- TiWNiAl5 in P2, no. 3, uniaxial [010] strain of +3%: DFT (r2SCAN) lattice constant a 4.828 Å, lattice constant b 5.460 Å, lattice constant c 4.948 Å, density 5.961 g/cm³, mean distance to the nearest neighbour 2.639 Å, shortest distance from Ni to its first shell of neighbours 2.638 Å
- Mg3MoN4 in Pmn21, no. 31: SevenNet-0 (machine-learned potential) volume 13.1 Å³/atom
- Fe6PtPd in Fm-3m, no. 225, uniaxial [001] strain of +1.5%: DFT-PBEsol volume 12.4 Å³/atom
- Al2Se3S2 in Cm, no. 8: DFT (LDA) formation energy -0.72 eV/atom
- Ag2GeS3 in Cc, -3% biaxial strain in the (001) plane: hybrid DFT (HSE06) calculated band gap 1.29 eV [measured: Ag2GeS3 (Cmc21): optical gap = 2.04 eV (extrapolated as for an indirect gap, at an unstated temperature, by diffuse reflectance, on a polycrystalline sample)]
- CsGeO6Cl in P312: DFT-PBEsol volume 14.6 Å³/atom
- Hf3ZrC2S2 in P-3m1, no. 164: vdW-DF-cx (remark: doubtful: it includes the strain energy of another functional's geometry) formation energy -1.57 eV/atom
- Mg4HfAg5 in P4/mmm, no. 123: DFT (r2SCAN) formation energy -0.15 eV/atom
- zinc-blende ZnS in F-43m, no. 216: DFT (r2SCAN) volume 19.6 Å³/atom [measured: volume = 19.84 Å³/atom (diffraction)]
- In4Al2PAs5 in P3m1: DFT-PBEsol electron effective mass 0.03 m_e
- LaAlTiO5 in C2/c, no. 15, ε_biax = +1.5% in the (001) plane: DFT-PBEsol volume 12.7 Å³/atom
- PtTeO in P4/nmm, on the lattice of NiTeO: DFT (r2SCAN) density of states within about 0.4 eV of the Fermi level 0.442 states/eV per atom
- C4H4I2 in P-1: DD-RSH-CAM calculated smallest direct gap 5.104 eV
- TiNb4N5 in C2/m, no. 12, at 3 gigapascals: PET-OMat-S (machine-learned potential) volume 10.7 Å³/atom
- Ba2Ag4In3Ga in P-4m2, no. 115, uniaxial [110] strain of -1%: DFT (r2SCAN) volume 26.2 Å³/atom
- BiNO2F6 in Cmmm: rev-vdW-DF2 calculated band gap 2.52 eV